- zinc-blende ZnS (F-43m), +3% biaxial strain in the (001) plane: Stillinger-Weber (force field) atomic volume 20.2 Å3/atom; vs measured: unstrained ZnS (F-43m): volume 20.51 Å³/atom (diffraction)
- Cs2NaMnF6 (Fm-3m): PBE D_calc 4.367 g/cm^3, mean NN distance 2.258 Å, unit cell dimension a 8.863 Å, mean bond length between the Mn site and its 6 nearest neighbours 1.978 Å; vs measured: a = 8.762 Å (cubic elpasolite, high-pressure form)
- anti-K2NiF4-type Ca4Sb2O: PBEsol D_calc 3.998 g/cm^3, mean NN distance 2.658 Å, unit cell dimension a 4.649 Å, unit-cell edge length c 16.14 Å, avg. 1NN shell distance (Ca site) 2.436 Å; vs measured: a = 4.677 Å
- Rb3Ca2Cl7 (I4/mmm), (110) in-plane biaxial strain of -1%: PET-MAD-S 1.6 (machine-learned potential) energy relative to the unstrained structure 0.783 meV/atom, average in-plane stress (σxx + σyy)/2 (tensile > 0) -0.386 GPa
- Mg2SnGeO6 (R3), shear strain of +1.5% between the [0001] and [11-20] directions: HSE06@PBE computed band gap Eg 4.63 eV
- Mg3ZnO4 (Cmmm): WC formation enthalpy -2.64 eV per atom
- Ga2B3N4P (Imm2): r2SCAN electron effective mass m* 0.39 m0
- Zr3Ti3Hg2 (R32): vdW-DF-C09 lowest q = 0 optical phonon frequency ν_opt (minus sign if imaginary) 90.31 cm^-1
- Ba2ZnTeO6 (Fm-3m): HSE06 computed minimum direct energy gap 1.996 eV
- Sr2Hf2O5Te (I422), at a pressure of 6 GPa: r2SCAN atomic volume 15.9 Å3/atom
- PtGe2 (Pnnm), shear strain of +1.5% between the [010] and [100] directions: PBEsol mean density of states in a window of roughly ±0.2 eV centred on EF 0.370 states/eV per atom
- Ba2ZrTiO6 (P4/mmm), at a pressure of 4 GPa: rev-vdW-DF2 atomic volume 13.8 Å3/atom
- PdRuSi (P-62m): PBEsol unit cell dimension a 6.234 Å, unit-cell edge length c 3.667 Å, D_calc 9.509 g/cm^3, mean NN distance 2.403 Å, shortest Ru–neighbor distance in the first coordination shell 2.346 Å, maximum distance from Ru to its first-shell neighbors 2.441 Å
- Pt2ZrS5Se (P3m1): PBE+D3(BJ) computed band gap Eg 0.00 eV
- GaAlN2 (P3m1), +1% uniaxial strain along [1-100]: PET-MAD-S 1.6 (machine-learned potential) energy relative to the unstrained structure 0.963 meV/atom, applied uniaxial stress (σ > 0 for tension) 2.970 GPa
- Al4PAs2Sb (Pm), +2.4% uniaxial strain along [001]: MACE-MPA-0 (machine-learned potential) energy relative to the unstrained structure 3.866 meV/atom, applied uniaxial stress (σ > 0 for tension) 2.140 GPa
- BaSc2HfO6 (P4/mmm), on the lattice of BaAl2HfO6: PBEsol mean NN distance 2.001 Å, mean bond length between the Sc site and its 6 nearest neighbours 1.888 Å
- GeSi5N8 (R-3m): PBEsol+D3(BJ) computed minimum direct energy gap 2.400 eV
- LaNiSi (I4_1md), (001) in-plane biaxial strain of -3%: PET-OMat-S (machine-learned potential) energy relative to the unstrained structure 10.14 meV/atom, average in-plane stress (σxx + σyy)/2 (tensile > 0) -2.527 GPa
- SnMgO2 (P2_1/m): PBEsol computed band gap Eg 1.71 eV
- In3GaSb2P2 (Cmm2), at a pressure of 2 GPa: PET-OMAD-S (machine-learned potential) lowest q = 0 optical phonon frequency ν_opt (minus sign if imaginary) 28.73 cm^-1
- Nb2AsP (Imm2), ε_[100] = -0.5%, uniaxial: TPSS (remark: doubtful) mean density of states in a window of roughly ±0.2 eV centred on EF 0.177 states/eV per atom
- PbCdSeTe (Amm2): PBE+D3(BJ) formation enthalpy -0.35 eV per atom
- ScGe2SbTe5 (P3m1), -3% biaxial strain in (0001), no Poisson relaxation: rev-vdW-DF2 energy relative to the unstrained structure 18.61 meV/atom, average in-plane stress (σxx + σyy)/2 (tensile > 0) -3.583 GPa